First-principles data

Task: estimate the AM05 result for ZnMgSe2 (P3m1, trigonal).
Answer: volume 24.5 Å³ per atom

Q: What does DFT-PBE give for Co10Sr4KAs10 (I4/m, tetragonal)?
A: The largest spin moment on one atom is 0.440 μB.

Q: What does SevenNet-l3i5 (machine-learned potential) give for InGaO3 (R3c) (+0.8% uniaxial strain along [11-20])?
A: The volume is 11.5 Å³ per atom.
When unstrained InGaO3 (P63/mmc) is measured, the volume is 11.42 Å³/atom (diffraction).

Q: What does DFT-PBEsol give for HfSc2MgO6 (P-3m1, trigonal)?
A: The electron effective mass is 0.97 electron masses.

Task: estimate the DFT-PBE result for Co3Ti3SiGe2 (P-6, hexagonal).
Answer: magnetic moment 0.06 μB per atom

Task: estimate the rev-vdW-DF2 result for PbGeCO (P3m1).
Answer: density 7.864 g/cm³, mean distance to the nearest neighbour 2.065 Å, lattice constant a 3.330 Å, lattice constant c 6.768 Å and mean distance from the Ge site to its 4 nearest neighbours 1.961 Å

Q: What does rev-vdW-DF2 give for Nb4TaCN4 (Amm2, orthorhombic) (at 4 GPa)?
A: The density of states within about 0.2 eV of the Fermi level is 0.318 states/eV per atom.

Task: estimate the PET-OMAD-S (machine-learned potential) result for SnScSe2I (I-4m2, tetragonal) (+3% [001] uniaxial strain).
Answer: volume 32.7 Å³ per atom

Q: What does HSE06@PBE give for AsAlO3 (R3m) (at 1.5 GPa)?
A: The calculated band gap is 5.43 eV.

Task: estimate the revPBE result for Ni2BaSb2O8 (R3, rhombohedral).
Answer: magnetic moment 0.00 μB per atom

Q: What does PBE+D3(BJ) give for tantalum(IV) telluride (P63/mmc, hexagonal)?
A: The density of states within about 0.2 eV of the Fermi level is 0.936 states/eV per atom and the energy relative to the C2/m structure is 49.51 meV/atom.

Q: What does DFT-PBEsol give for Ni4CoSi10 (R-3m, rhombohedral) (-1% [0001] uniaxial strain)?
A: The density of states within about 0.4 eV of the Fermi level is 0.227 states/eV per atom, the energy relative to the unstrained cell is 1.065 meV/atom and the uniaxial stress, positive in tension is -2.676 GPa.

Q: What does GW (G0W0 from PBE) give for zirconium nitride bromide (Pmmn, orthorhombic) (in the unit cell of ZrNI)?
A: The calculated band gap is 2.91 eV.

Task: estimate the DFT-r2SCAN result for SnInAg9Au (Pm, monoclinic).
Answer: density of states within about 0.4 eV of the Fermi level 0.279 states/eV per atom

Q: What does DFT-PBEsol give for Al6WNb (P4/mmm, tetragonal) (at 16 GPa)?
A: The lowest optical phonon at the zone centre (negative if imaginary) is 141.0 cm⁻¹.

Task: estimate the HSE06@PBE result for Mg2PBr (P-6m2, hexagonal) (under +1.5% shear between [1-100] and [11-20]).
Answer: calculated band gap 1.62 eV

Q: What does DFT-HSE06 give for GeHf3O8 (C2, monoclinic)?
A: The calculated smallest direct gap is 6.033 eV.

Task: estimate the DFT-PBEsol result for ZrHfSr2O6 (Pmna, orthorhombic).
Answer: lattice constant a 5.781 Å, lattice constant b 8.118 Å, lattice constant c 5.799 Å, density 6.601 g/cm³, mean distance to the nearest neighbour 2.160 Å and shortest distance from Zr to another atom 2.082 Å

Task: estimate the optB88-vdW result for Sn4Se5Te3 (Cm, monoclinic).
Answer: volume 32.1 Å³ per atom

Task: estimate the DFT-PBE result for NbCo2 (Fd-3m).
Answer: density of states at the Fermi level 1.491 states/eV per atom

Task: estimate the r2SCAN+D3(BJ) result for InAlN2 (Cm, monoclinic) (+1.5% biaxial strain in (001), no Poisson relaxation).
Answer: mean electronic relative permittivity 5.684 and long-wavelength refractive index (mean over directions) 2.384

Task: estimate the DFT-PBEsol result for InBN2 (P3m1, trigonal) (remark: doubtful: the cell is unstable against strain in DFT).
Answer: elastic constant C11 33.04 GPa, elastic constant C12 328.3 GPa, elastic constant C13 110.5 GPa, elastic constant C33 564.9 GPa and elastic constant C44 49.34 GPa

Q: What does DFT-PBEsol give for InAgPdFe (F-43m, cubic) (at 4 GPa)?
A: The density of states at the Fermi level is 0.698 states/eV per atom, the mean Fermi velocity is 3.928 10⁵ m/s, the spin polarisation near the Fermi level is -54.22 % and the largest spin moment on one atom is 2.982 μB.

Q: What does DFT-PBE give for B27 titanium monosilicide (-2.4% [010] uniaxial strain)?
A: The calculated band gap is 0.00 eV.
Experiment gives unstrained TiSi (Pnma) a band gap of 0 eV (metallic, no gap).